At the PBE+D3(BJ) level, antifluorite Rb2S ((001) biaxial strain, ε = -0.8%) shows an effective mass of electrons of 0.34 mₑ. As measured, CdGa2S4 (I-4) at ambient pressure has an electron mass of 0.19 m_e (single crystal, in the basal plane, 10 K, analysis of measured exciton spectra). At the TASK level, defect chalcopyrite CdGa2S4 (#82) (under 3 GPa) shows an effective mass of electrons of 0.31 mₑ. At the PBEsol level, In2GaN3 (Immm) shows an effective mass of electrons of 0.09 mₑ. At the LDA level, cubic BAs ((001) biaxial strain, ε = +2.4%) shows an effective mass of electrons of 0.31 mₑ.